{"compound": "LaNbO4", "space_group": "I41/a", "system": "+3% biaxial strain in the (001) plane, other dimensions held", "method": "GGA-PBEsol", "mean distance to the nearest neighbour [Å]": 1.982, "shortest distance from La to its first shell of neighbours [Å]": 2.508, "longest distance from La to its first shell of neighbours [Å]": 2.581}
{"compound": "orthorhombic ordered Hg0.25Zn0.75Te", "space_group": "Amm2", "system": "uniaxially strained by -2% along [010]", "method": "GGA-PBEsol", "longest distance from Hg to its first shell of neighbours [Å]": 2.769, "mean transverse strain [%]": 0.604}
{"compound": "trigonal AlB3N4", "space_group": "P3m1", "method": "r²SCAN+D4", "mean electron mass [electron masses]": 0.72}
{"compound": "cubic ZrW2", "space_group": "Fd-3m", "method": "PET-OMat-S (machine-learned potential)", "volume [Å³ per atom]": 18.8, "observed": "volume 18.40 Å³/atom (diffraction)"}
{"compound": "triclinic Sr2VRuO6", "space_group": "P-1", "method": "PBE+U", "net moment [μB per atom]": 0.10}
{"compound": "orthorhombic SnSi2O6", "space_group": "C222", "method": "GGA-PBEsol", "mean electron mass [electron masses]": 0.62}
{"compound": "K2PbSnO3", "space_group": "C2", "system": "-1% biaxial strain in the (001) plane", "method": "PBE+D3(BJ)", "energy relative to the unstrained cell [meV/atom]": 0.732, "mean in-plane stress, positive in tension [GPa]": -0.552}
{"compound": "potarite (PdHg)", "method": "GGA-PBE", "density of states within about 0.2 eV of the Fermi level [states/eV per atom]": 0.282, "mean Fermi velocity [10⁵ m/s]": 9.368}
{"compound": "trigonal YAlInN3", "space_group": "P3m1", "method": "GGA-PBEsol", "remark": "without LO-TO splitting", "top optical phonon [cm⁻¹]": 627}
{"compound": "CoFe", "space_group": "Pm-3m", "system": "-1% uniaxial strain along [111]", "method": "rSCAN", "density of states within about 0.2 eV of the Fermi level [states/eV per atom]": 0.383, "mean Fermi velocity [10⁵ m/s]": 5.502, "spin polarisation near the Fermi level [%]": -28.20, "largest spin moment on one atom [μB]": 3.035, "energy relative to the unstrained cell [meV/atom]": 1.161, "uniaxial stress, positive in tension [GPa]": -3.486, "observed": "unstrained CoFe (Pm-3m): ordered moment 2.9 μB (for Fe, ordered alloy, neutron diffraction and magnetometer)"}
{"compound": "monoclinic InGaAlAs3", "space_group": "Cm", "method": "PET-OMAD-S+D3(BJ) (machine-learned potential)", "lowest optical phonon at the zone centre (negative if imaginary) [cm⁻¹]": 52.61}
{"compound": "Ti2W3", "space_group": "Fmmm", "system": "-0.75% biaxial strain in the (010) plane", "method": "SCAN", "calculated band gap [eV]": 0.00}
{"compound": "Mg3PAs", "space_group": "Pmm2", "system": "+3% biaxial strain in the (010) plane", "method": "WC", "energy relative to the unstrained cell [meV/atom]": 12.09, "mean in-plane stress, positive in tension [GPa]": 2.835}
{"compound": "rhombohedral K4HgCS", "space_group": "R3m", "system": "under biaxial strain of -2% in the (0001) plane", "method": "GGA-PBEsol", "strain normal to the (0001) plane [%]": 0.931}
{"compound": "AsNbSe4", "system": "ultrathin sheet, at the lattice parameters of AsNbS4", "method": "GGA-PBEsol", "mean distance to the nearest neighbour [Å]": 2.508, "height between the outermost atoms [Å]": 3.475, "mean distance from the Se site to its first shell of neighbours [Å]": 2.562}
{"compound": "tetragonal CaMnF4", "space_group": "I4/mcm", "method": "PBEsol+U", "net moment [μB per atom]": 0.83}
{"compound": "tetragonal CaH2GeO4", "space_group": "I-42d", "system": "at a pressure of 6 GPa", "method": "mBJ", "hole mass (harmonic mean over directions) [m_e]": 3.550}
{"compound": "tetragonal Co9Pt2Pd", "space_group": "P4/mmm", "method": "SevenNet-l3i5 (machine-learned potential)", "volume [Å³ per atom]": 12.2}
{"compound": "Cr3Fe2NiC", "space_group": "Fd-3m", "method": "GGA-PBE", "lattice constant a [Å]": 10.58}
{"compound": "trigonal ordered Mg0.5Hg0.5O", "space_group": "P3m1", "method": "PET-OMat-S (machine-learned potential)", "remark": "without LO-TO splitting", "top optical phonon [cm⁻¹]": 566}
{"compound": "BiSbSe3", "system": "ultrathin sheet", "method": "rSCAN", "remark": "doubtful", "ionization potential [eV]": 5.99}
{"compound": "MgZnO2", "space_group": "P3m1", "method": "GGA-PBE", "volume [Å³ per atom]": 12.3}
{"compound": "tetragonal TiVO4", "space_group": "I-4m2", "system": "at a pressure of 16 GPa", "method": "MACE-MPA-0 (machine-learned potential)", "volume [Å³ per atom]": 10.7}
{"compound": "monoclinic ordered HfTa0.5Nb0.5C2", "space_group": "C2/m", "system": "under biaxial strain of -3% in the (001) plane", "method": "GGA-PBEsol", "density of states within about 0.2 eV of the Fermi level [states/eV per atom]": 0.274, "energy relative to the unstrained cell [meV/atom]": 47.17, "mean in-plane stress, positive in tension [GPa]": -22.86}